PBE+D3(BJ) run on monoclinic MoNbS₆W in Cm, #8, biaxially strained by -3% in the (010) plane finished: density of electronic states g(E) within roughly 0.2 eV on either side of the Fermi level = 0.332 states/eV per atom, strain energy Es = 16.52 meV per atom, average in-plane stress (σxx + σyy)/2 (tensile > 0) = -5.181 GPa
revPBE run on monoclinic CoNiSi₂ in P2₁, #4, ε = -3% along [100], all other strain components zero finished: density of electronic states g(E) within roughly 0.2 eV on either side of the Fermi level = 0.387 states/eV per atom
r²SCAN run on cubic BaBiHfNaO₆ in F4̄3m, #216 finished: average electron effective mass = 0.36 m0
GGA-PBEsol run on hexagonal LiO in P6₃/mmc, #194, biaxially strained by -0.75% in the (0001) plane finished: volume per atom = 7.9 Å³/atom; vs experiment: unstrained LiO (P63/mmc): volume = 8.37 Å³/atom (diffraction)
GGA-PBE run on rhombohedral ordered Sc₀.₈Al₀.₂N in R3̄m, #166, ε_biax = +3% in the (0001) plane, all other strains zero finished: strain energy Es = 29.55 meV per atom, average in-plane stress (σxx + σyy)/2 (tensile > 0) = 13.84 GPa
LDA run on stannite Cu₂MnS₄Sn finished: magnetic moment per atom = 0.55 μB per atom; vs experiment: saturation moment per atom = 0.5875 μB (in a saturating field, 1.4 K, vibrating-sample magnetometry)
GGA-PBEsol run on monoclinic Ni₃PdSn₄ in Pm, #6, biaxially strained by +2% in the (100) plane finished: longest Sn bond length in the first coordination shell = 2.800 Å, lattice strain perpendicular to the (100) planes = -2.732 %
HSE06@PBE run on monoclinic ordered GeS₀.₅Se₀.₅ in Pm, #6, biaxially strained by +3% in the (001) plane finished: computed Eg = 1.66 eV; vs experiment: unstrained GeS0.5Se0.5 (alloy, Pnma): band gap = 1.28 eV (optical absorption)
GGA-PBEsol run on tetragonal AuMgPd₆ in P4/mmm, #123 finished: unit cell dimension a = 3.909 Å, unit-cell parameter c = 7.847 Å, D_calc = 11.91 g/cc, average nearest-neighbor distance ⟨dNN⟩ = 2.756 Å, minimum first-shell coordination distance d_min of Pd = 2.753 Å, longest Pd bond length in the first coordination shell = 2.786 Å
SCAN run on rock-salt NY, biaxially strained by +1.6% in the (001) plane finished: volume per atom = 15.0 Å³/atom; vs experiment: unstrained NY (Fm-3m): volume = 14.50 Å³/atom (diffraction)
PET-OMat-S (machine-learned potential) run on zinc-blende GaSb in F-43m (remark: without LO-TO splitting) finished: ω_max(Γ) = 212 cm⁻¹; vs experiment: highest zone-centre phonon = 226 cm⁻¹ (by Raman scattering, on a bulk sample)
MACE-MPA-0 (machine-learned potential) run on tetragonal O₆Ta₂Zn in P4₂/mnm, #136 finished: bulk modulus B0 = 182 GPa
GGA-PBEsol run on orthorhombic perovskite NbO₃Rb finished: D_calc = 5.595 g/cc, average nearest-neighbor distance ⟨dNN⟩ = 2.081 Å, unit cell dimension a = 3.985 Å, b lattice parameter = 5.794 Å, unit-cell parameter c = 5.821 Å, average distance from the Rb site to its 12 nearest neighbors = 2.877 Å; vs experiment: a = 3.994, b = 5.822, c = 5.865 Å (orthorhombic perovskite, single crystal, 293 K, single-crystal XRD, on the paper's own axes)
GGA-PBEsol run on orthorhombic AlAs₂Ga₂Sb in Imm2, #44, ε = -2.25% along [100], all other strain components zero finished: computed Eg = 0.37 eV
GGA-PBEsol run on rhombohedral AgNaNb₂O₆ in R3, #146 (remark: doubtful) finished: average electron effective mass = 0.93 m0
r2SCAN+rVV10 run on tungstenite (S₂W) in P6₃/mmc, #194 finished: volume per atom = 18.1 Å³/atom; vs experiment: volume = 17.68 Å³/atom (diffraction)
GGA-PBE run on ordered MoSe₀.₅Te₁.₅, freestanding sheet, uniaxial strain εxx = -0.5%, x ∥ shortest lattice vector (remark: doubtful) finished: EA = 3.94 eV
optB86b-vdW run on monoclinic ordered Hf₀.₂₅Ti₀.₇₅Si₀.₇₅Ge₀.₂₅ in Pm, #6 (remark: doubtful: it includes the strain energy of another functional's geometry) finished: heat of formation = -0.72 eV per atom
r²SCAN run on monoclinic NbO₄Y in P2₁/c, #14, ε_biax = +2.4% in the (001) plane, all other strains zero finished: average nearest-neighbor distance ⟨dNN⟩ = 2.029 Å, minimum first-shell coordination distance d_min of Y = 2.253 Å, longest Y bond length in the first coordination shell = 2.388 Å
GGA-PBEsol run on monoclinic ordered In₀.₅Ga₁.₅O₃ in Cm, #8 (remark: doubtful) finished: directionally averaged hole effective mass (harmonic mean) = 1.520 m0
PBE+D3(BJ) run on trigonal Se₄SnTa in P3̄m1, #164 finished: heat of formation = -0.42 eV per atom
vdW-DF-cx run on trigonal Au₃CsO₂ in P3̄m1, #164, biaxially strained by -1.5% in the (101̄0) plane (remark: doubtful: it relaxed to a cell whose proportions differ from the given one's by over 8%) finished: computed direct gap Eg,dir = 1.606 eV
LDA run on ZnB2CSi in Pmn21, at 4.5 GPa finished: volume per atom = 11.1 Å³/atom
Stillinger-Weber (force field) run on trigonal ordered HgS₀.₂₅Se₀.₂₅Te₀.₅ in P3m1, #156 (remark: without LO-TO splitting) finished: ω_max(Γ) = 323 cm⁻¹